With PBE, we obtain for GeTiO4 in #65 a formation enthalpy of -2.32 eV/atom. Calculations on Hf2ZrCN in #160 with PET-MAD-S 1.6 (machine-learned potential) yield a formation enthalpy of -1.21 eV/atom. With LDA, we obtain for GeSi2O6 in #21 a formation enthalpy of -2.71 eV/atom. With PET-OMAD-S (machine-learned potential), we obtain for Zr2SeTe3 in P3m1 (remark: doubtful: it includes the strain energy of another functional's geometry) a formation enthalpy of -0.90 eV/atom. With MACE-MPA-0 (machine-learned potential), we obtain for the hafnium tin nitride Hf3Sn3N8 in #166 a formation enthalpy of -0.73 eV/atom. Calculations on VBGe2 in R3m with PET-OMat-S (machine-learned potential) yield a formation enthalpy of 0.24 eV/atom. With PBEsol, we obtain for TaSiC2 in P3m1 a formation enthalpy of 0.06 eV/atom. With PBEsol, we obtain for TaC in P-62m a formation enthalpy of -0.14 eV/atom. Experimentally, TaC (Fm-3m) has a formation enthalpy of -144.1 kJ/mol (compiled thermochemical value).